Simulation summary

## AgAu3Al4O8 (space group Imm2)
DFT-r2SCAN results
volume per atom: 11.1 A^3/atom

## Hg2NCl (space group P63/mmc)
PET-MAD-S 1.6 (machine-learned potential) results
volume per atom: 26.5 A^3/atom

## SnCd2S3 (space group C2/m), ordered C2/m structure
MACE-MPA-0 (machine-learned potential) results
volume per atom: 22.4 A^3/atom

## Al2GaP3 (space group Cc), uniaxial strain ∥ [100]: +2%
DFT (LDA) results
volume per atom: 20.3 A^3/atom

## Ge2S2SeTe (space group Pm), +1.5% biaxial strain in the (100) plane
r2SCAN+D3(BJ) results
volume per atom: 23.3 A^3/atom

## c-ZrO2
DFT-r2SCAN results
volume per atom: 11.0 A^3/atom
experiment: volume 10.99 Å³/atom (diffraction)

## Co3Cr (space group I4/mmm), biaxially strained by -1% in the (001) plane
DFT-PBEsol results
remark: doubtful
volume per atom: 10.1 A^3/atom

## PtCr2B2 (space group Immm)
DFT-PBEsol results
remark: not the ground state; doubtful
volume per atom: 9.9 A^3/atom

## ZrCoSi (space group Pnma)
DFT-PBEsol results
volume per atom: 14.4 A^3/atom

## Al5RhPt2 (space group P3m1)
MACE-MPA-0 (machine-learned potential) results
volume per atom: 15.3 A^3/atom

## SrSi4O9 (space group C2)
DFT-HSE06 results
volume per atom: 10.9 A^3/atom

## Sn6PdCa (space group P4/mmm)
DFT-r2SCAN results
volume per atom: 27.9 A^3/atom

## SrAsF (space group Cmcm)
vdW-DF3-opt2 results
volume per atom: 20.7 A^3/atom

## Ti2WHfSi4 (space group Pmm2), at 12 GPa
PET-MAD-S 1.6 (machine-learned potential) results
volume per atom: 14.3 A^3/atom

## MgSrO4 (space group C2)
DFT-HSE06 results
volume per atom: 12.3 A^3/atom

## Cd6MgS7 (space group R3m)
DFT-HSE06 results
volume per atom: 25.1 A^3/atom

## In3ScSr2O8 (space group R-3m)
MACE-MPA-0 (machine-learned potential) results
volume per atom: 15.5 A^3/atom

## AlIn2MgCa (space group I-4m2)
DFT-r2SCAN results
volume per atom: 24.9 A^3/atom

## NiPd6 (space group C2/m)
EAM (force field) results
volume per atom: 14.3 A^3/atom

## Cu2AgRu3 (space group P3m1)
DFT-PBEsol results
volume per atom: 13.4 A^3/atom

## Y3MgLi2S6 (space group C2/m)
vdW-DF-cx results
volume per atom: 19.5 A^3/atom

## C34H28N4 (space group C2/m), at 1.5 GPa
DFT (LDA) results
volume per atom: 8.1 A^3/atom
experiment: C34H28N4 (C2/m) at ambient pressure: volume 10.25 Å³/atom (296 K, diffraction)

## SnIr2LaSi (space group I4mm)
DFT-HSE06 results
volume per atom: 19.6 A^3/atom

## Pd7Co (space group Fm-3m)
DFT-r2SCAN results
volume per atom: 14.6 A^3/atom

## AlMo2N (space group P63/mmc)
DFT-r2SCAN results
volume per atom: 12.7 A^3/atom

## C6H3F5O3Se (space group P-1), at 1.5 GPa
rVV10 results
volume per atom: 10.5 A^3/atom

## In5Ni (space group Pmma)
DFT-PBEsol results
volume per atom: 21.8 A^3/atom

## CdPb4S3Se2 (space group R3m), biaxially strained by +1.5% in the (11-20) plane
DFT-r2SCAN results
volume per atom: 26.8 A^3/atom

## WSSe (space group Pm)
GFN1-xTB (tight binding) results
remark: doubtful: it relaxed to a cell whose proportions differ from the given one's by over 8%
volume per atom: 17.9 A^3/atom

## In2Ni2Au7 (space group C2/m)
DFT-PBEsol results
volume per atom: 17.8 A^3/atom

## VMo5Sn2 (space group P-4m2)
MACE-MPA-0 (machine-learned potential) results
volume per atom: 16.5 A^3/atom

## Cu2PbS3 (space group Cc)
PET-OMAD-S (machine-learned potential) results
volume per atom: 20.5 A^3/atom